Simulation summary

Task: estimate the PET-MAD-S 1.6 (machine-learned potential) result for PdAg2Sn in Fm-3m.
Answer: volume 18 Å³ per atom

Task: estimate the optB88-vdW result for rhombohedral SnGeSSe in R3m, no. 160 ((0001)-plane biaxial strain: -1.5%).
Answer: volume 24 Å³ per atom

Q: What does PET-OMAD-S (machine-learned potential) give for D019 Ti3Ga in P63/mmc?
A: The volume is 16 Å³ per atom.
Measurements on Ti3Ga (P63/mmc) find a volume of 16.54 Å³/atom (diffraction).

Q: What does GGA-PBEsol give for half-Heusler LuNiSb in F-43m, no. 216?
A: The volume is 20 Å³ per atom.
Experimentally, LuNiSb (F-43m) has a volume of 20.04 Å³/atom (diffraction).